Calculated properties

BiSbS$_3$, ultrathin sheet / WC / computed smallest direct gap 1.153 eV
tetragonal Cu$_2$NI in I-4m2, #119 / PBE / volume 21 Å³/atom
orthorhombic NaMgHBr$_2$ in Pmmm, #47 / HSE06@PBE / computed band gap 4.8 eV
AgCuAl2 in P-6m2 / r2SCAN / volume 15 Å³/atom
tetragonal FeCo$_3$Ni$_3$Ge in P4mm, #99, ε_[100] = -2.4%, uniaxial / PBEsol / net magnetic moment 0.9 μB/atom
wurtzite GaSb / PBEsol / volume 29 Å³/atom
monoclinic Cu$_2$InAlO$_4$ in P2/m, #10, -2.4% equibiaxial strain in (001) / PBEsol+U / computed smallest direct gap 1.236 eV
tetragonal Ga$_5$P$_2$As$_3$ in I-4m2, #119, ε_[100] = -0.5%, uniaxial / PBE / hole mass (harmonic mean over directions) 0.112 m_e / energy relative to the unstrained cell 0.246 meV/atom / uniaxial stress, positive in tension -0.581 GPa
cubic GaSn$_3$ in Fm-3m, #225 / PBE / formation energy 0.1 eV/atom
tetragonal GeO$_2$, ε_[001] = -4.5%, uniaxial / PBE (remark: doubtful) / mean distance to the nearest neighbour 1.852 Å / shortest distance from Ge to its first shell of neighbours 1.852 Å
GaTe, ultrathin sheet / SevenNet-l3i5+D3(BJ) (machine-learned potential) (remark: without LO-TO splitting) / highest zone-center phonon frequency 258 cm-1
tetragonal CaCu$_2$O$_2$ in I4$_1$/amd, #141, +2% biaxial strain in (001), no Poisson relaxation / PBE (remark: doubtful) / mean in-plane stress, positive in tension 2.550 GPa
monoclinic WMo$_3$O$_{12}$ in Pm, #6, ε_[100] = -2.4%, uniaxial / rev-vdW-DF2 / hole mass (harmonic mean over directions) 1.711 m_e / energy relative to the unstrained cell 4.787 meV/atom / uniaxial stress, positive in tension -5.113 GPa
monoclinic MgCd$_4$O$_5$ in Cm, #8 / PBEsol / volume 15 Å³/atom
InCu3O2 in R-3m, +3.6% biaxial strain in the (0001) plane / r2SCAN / density of states within about 0.2 eV of the Fermi level 0.032 states/eV per atom / energy relative to the unstrained cell 5.711 meV/atom / mean in-plane stress, positive in tension 1.612 GPa
CrPS4, sheet / r2SCAN+rVV10 / electron affinity 4.8 eV
tetragonal Ba$_2$BiVO$_6$ in P4/mmm, #123 / LDA / density of states within about 0.2 eV of the Fermi level 0.232 states/eV per atom / largest spin moment on one atom 0.000 μB
Al3B5N8 in Amm2, at 4 GPa / r2SCAN+rVV10 / computed band gap 3.1 eV
orthorhombic Hf$_2$TiSnO$_8$ in Immm, #71 / B3LYP / computed smallest direct gap 3.812 eV
TiMoSTe3 in P3m1, -1.5% uniaxial strain along [0001] / rev-vdW-DF2 / lattice constant a 3.550 Å / lattice constant c 13.30 Å / density 6.392 g/cm³ / mean distance to the nearest neighbour 2.645 Å / shortest distance from S to its first shell of neighbours 2.420 Å / longest distance from S to its first shell of neighbours 2.420 Å
L10 TaIr / PET-OMat-S (machine-learned potential) / lowest optical phonon at the zone centre (negative if imaginary) 117.9 cm⁻¹
In$_2$Ga$_2$S$_3$Te, ultrathin sheet / PBE / electron affinity 4.4 eV
cubic Ga in Fm-3m, #225 / PET-MAD-S 1.6 (machine-learned potential) / shear modulus (Hill average) 1.39 GPa / Young's modulus (Hill average) 4.13 GPa / Poisson's ratio (Hill average) 0.485; vs experiment: Ga (Cmce): shear modulus = 37.4 GPa, Poisson's ratio = 0.22 (elastic moduli against pressure); Ga (phase not stated): Young's modulus = 92.6 GPa (90 K)
rhombohedral Sc$_2$In$_2$GaN$_5$ in R3m, #160, +1% equibiaxial strain in (0001) / PBEsol / volume 12 Å³/atom